| Crystal | Space group | Functional | Mean atomic volume [Å³/atom] | observed |
|---|---|---|---|---|
| trigonal BrH₃Sr₂ | P-3m1 | r²SCAN | 18.1 | - |
| rock-salt MgS | Fm-3m | r²SCAN | 17.6 | volume = 17.61 Å³/atom (diffraction) |
| rhombohedral Ba₂Cd₂Pd₁₁Ra₂ | R-3m | r²SCAN | 22.3 | - |
| CeRh3B2 | P6/mmm | GGA-PBE | 13.4 | volume = 13.30 Å³/atom (diffraction) |